First-principles data

rutile GeO₂ | CAM-B3LYP | computed largest eigenvalue gap in the neighborhood of the Fermi level: 6.963 eV | computed gap between the highest occupied and lowest unoccupied levels: 6.963 eV [observed: band gap 4.68 eV (rutile, 10 K, optical absorption)]
Rb₂ZnAsH (space group P2₁/m), neutral missing hydrogen atom, calculated in a cell of 30 atoms | HSE06 (remark: doubtful) | computed largest eigenvalue gap in the neighborhood of the Fermi level: 0.797 eV
InAl3PAs3 (space group P3m1), neutral Al vacancy (site 1 of 3), 32-atom cell | SCAN+rVV10 (remark: doubtful: the moment doesn't fit the electron count, so bands are partly filled on this k-mesh) | computed largest eigenvalue gap in the neighborhood of the Fermi level: 1.011 eV | computed gap between the highest occupied and lowest unoccupied levels: 0.000 eV
In₂Al₅As₆Sb (space group Cm) | HSE06 | computed largest eigenvalue gap in the neighborhood of the Fermi level: 0.364 eV | computed gap between the highest occupied and lowest unoccupied levels: 0.364 eV
pseudolyonsite (Cu₃V₂O₈), tungsten atom occupying a vanadium lattice site, site fraction 1/4 | HISS (remark: not the ground state; doubtful) | computed largest eigenvalue gap in the neighborhood of the Fermi level: 0.985 eV [observed: Cu3V2O8 (phase not stated): band gap 2.0 eV (n-type, approximate)]
Ge₂Bi₂S₂Te₃ (space group R3m), selenium atom occupying a sulfur lattice site (next to 3 Bi), site fraction 1/8 | B3PW91 | computed largest eigenvalue gap in the neighborhood of the Fermi level: 1.242 eV | computed gap between the highest occupied and lowest unoccupied levels: 1.242 eV
chalcopyrite MgGeP₂, silver atom occupying a magnesium lattice site, 10% Ag substitution | DD-r²SCANH | computed largest eigenvalue gap in the neighborhood of the Fermi level: 1.302 eV | cell spin magnetic moment: 1 μB | largest local spin magnetic moment μ_spin: 0.119 μB [observed: undoped MgGeP2 (sphalerite, F-43m): band gap 2.0 eV]
Ga₇AlP₇As (space group Cm) | HISS | computed largest eigenvalue gap in the neighborhood of the Fermi level: 2.447 eV | computed gap between the highest occupied and lowest unoccupied levels: 2.447 eV
MgZrNb2O8 (space group C2), neutral O vacancy (site 2 of 4), 24-atom cell | optB86b-vdW | computed largest eigenvalue gap in the neighborhood of the Fermi level: 2.131 eV | computed gap between the highest occupied and lowest unoccupied levels: 0.805 eV
orthorhombic Ba₂In₂O₅, silicon atom occupying an indium lattice site (6-fold site), site fraction 1/8 | HSE06 | computed largest eigenvalue gap in the neighborhood of the Fermi level: 1.808 eV | computed gap between the highest occupied and lowest unoccupied levels: 0.000 eV [observed: Ba2In2O5 (Ima2): optical gap 2.94 eV (at an unstated temperature, by diffuse reflectance spectroscopy, on a polycrystal)]
chalcopyrite ZnSnAs₂ (space group I-42d), phosphorus atom occupying an arsenic lattice site, site fraction 1/16 | HSEsol | computed largest eigenvalue gap in the neighborhood of the Fermi level: 0.648 eV | computed gap between the highest occupied and lowest unoccupied levels: 0.648 eV [observed: undoped ZnSnAs2 (chalcopyrite, I-42d): band gap 0.73 eV (at Γ)]
HgZnTe₂ (space group P1), neutral missing tellurium atom (site 5 of 6), calculated in a cell of 24 atoms | HSE06 | computed largest eigenvalue gap in the neighborhood of the Fermi level: 1.386 eV | computed gap between the highest occupied and lowest unoccupied levels: 1.386 eV